{"formula": "ordered ScGa0.5Al2.5", "sg": "P4/mmm", "case": "spin-orbit: if heavy", "xc": "DFT-r2SCAN", "phonon-limited resistivity at 300 K along the most conductive direction (r2SCAN, with any spin-orbit correction) [micro-ohm cm]": 7.39, "ρ_max/ρ_min over directions (r2SCAN, SOC-corrected where applicable)": 1.02, "r2SCAN Ziman electron-phonon resistivity at 77 K, SOC-corrected where applicable [micro-ohm cm]": 0.65, "d ln ρe-ph/dT at T = 300 K (r2SCAN, SOC-corrected where applicable) [% per K]": 0.402, "Drude momentum relaxation time of electrons at 300 K in r2SCAN, with any spin-orbit coupling correction included [fs]": 19.3, "r2SCAN plasma energy including any spin-orbit correction [eV]": 5.84}
{"formula": "Bi2S3", "sg": "R-3m", "xc": "HSE06 with spin-orbit coupling where it matters", "electron effective mass m* [m_0]": 0.24, "experimental value": "Bi2S3 (Pnma): electron mass = 0.76 m_e (polycrystal, 3.4e+19 carriers per cm³, 295 K)"}
{"formula": "HfGe (hafnium germanide)", "sg": "Pnma", "xc": "DFT-r2SCAN", "crystal density [g cm⁻³]": 11.49, "atomisation energy per atom [eV per atom]": 5.81, "N(EF) [per eV per atom]": 0.169}
{"formula": "Pb2BiCu3O7 (lead bismuth copper oxide)", "sg": "Pmmm", "case": "(001)-oriented surface", "xc": "DFT-r2SCAN", "remark": "perhaps lowered by a distortion", "surface energy [J m-2]": 0.44}
{"formula": "CuBe4O5 (copper beryllium oxide)", "sg": "P-4m2", "xc": "r2SCAN+U", "compression modulus [GPa]": 213}
{"formula": "Pb6TeO12", "sg": "R3", "case": "(10-11)-oriented surface", "xc": "DFT-r2SCAN", "surface energy [J m-2]": 0.42}
{"formula": "Mg2AlC (magnesium aluminum carbide)", "sg": "R-3m", "xc": "DFT-r2SCAN", "mean atomic volume [Å³/atom]": 16.2}
{"formula": "PSe", "sg": "P21/c", "case": "(10-1) surface", "xc": "r2SCAN+rVV10", "surface energy [J m-2]": 0.14}
{"formula": "Sc2O3 (scandium oxide)", "sg": "Pna2_1", "xc": "DFT-r2SCAN", "ε_inf": 4.19, "lowest Γ-point optical vibrational wavenumber [cm⁻¹]": 86, "max. Gamma-point phonon frequency (incl. LO/TO splitting) [cm⁻¹]": 780, "average frequency ω_avg of the polar lattice vibrations [cm⁻¹]": 214, "experimental value": "Sc2O3 (Ia-3): electronic permittivity = 4 (square of refractive index)"}
{"formula": "CuMg5O6 (copper magnesium oxide)", "sg": "C2/m", "xc": "r2SCAN+U", "shear modulus [GPa]": 103, "Young's modulus [GPa]": 256}
{"formula": "Cs5Co9CuAs10 (cesium cobalt copper arsenide)", "sg": "I-4", "case": "double counting: fixed, bands: r2scan, kelvin: 600, wavelength: 5000", "xc": "r2SCAN+DMFT at 600 K with no U on the anions and a fixed double counting", "paramagnetic gap from the DMFT optics calculation [eV]": 0.0, "reflectance at a wavelength of 5000 nm from dynamical mean-field theory [%]": 78, "α_DMFT(λ = 5000 nm) [per μm]": 27.7, "conductivity spectral weight from 0 to 0.5 eV in DMFT, normalised to its band-theory value [%]": 95, "share of incident solar energy absorbed by a flat surface in DMFT [%]": 59, "T_vis of a 10 nm metal film from DMFT [%]": 52}
{"formula": "Cs4Te3SeS2", "sg": "P1", "case": "wavelength: 10600", "xc": "crystal optics for second-harmonic generation (r2SCAN+rVV10's bands, shifted to HSE06's gap)", "spatial walk-off in the optimum phase-matching direction for SHG of 10600 nm light [°]": 13.9, "Δn(10600 nm)": 0.758, "minimum phase-matchable second-harmonic wavelength λSH [nm]": 802}
{"formula": "Pd2HfS6 (palladium hafnium sulfide)", "sg": "P-3m1", "xc": "DFT-HSE06", "calculated minimum vertical gap between the valence and conduction bands [eV]": 1.18}
{"formula": "CaIn2O4", "sg": "Fd-3m", "xc": "DFT-r2SCAN", "crystal density [g cm⁻³]": 5.55, "decomposition energy ΔEd (compound minus competing phases) [meV per atom]": 16, "atomisation energy per atom [eV per atom]": 4.85}
{"formula": "Rb4SnO4 (rubidium tin oxide)", "sg": "P2_12_12_1", "xc": "DFT-r2SCAN", "r2SCAN electronic dielectric constant": 2.79}
{"formula": "CsIn2Sb2 (cesium indium antimonide)", "sg": "Immm", "xc": "r2SCAN+rVV10", "compression modulus [GPa]": 21}